With r2SCAN meta-GGA, we obtain for Cs2AlF6 (#225) an average volume of cesium atoms by Bader partitioning of 35.2 Å^3, an average volume of aluminum atoms by Bader partitioning of 2.9 Å^3 and an average volume of fluorine atoms by Bader partitioning of 16.1 Å^3.

With r2SCAN meta-GGA, we obtain for AuGe13Si17P (#1) an electronic density of states N(EF) with SO coupling of 0.10 per eV per atom.

Calculations on Y3Mg3ZnAl2 (#189) with r2SCAN meta-GGA yield a minimum Mg–Zn interatomic distance of 2.84 Å, a minimum Mg–Al interatomic distance of 2.87 Å and a minimum Y–Zn interatomic distance of 3.10 Å.

Experiment gives PbClF (P4/nmm) a band gap of 5.2 eV (single crystal, reflection spectroscopy). With r2SCAN with spin–orbit coupling, we obtain for PbClF (Pnma) a r²SCAN bandgap including SOC of 3.75 eV.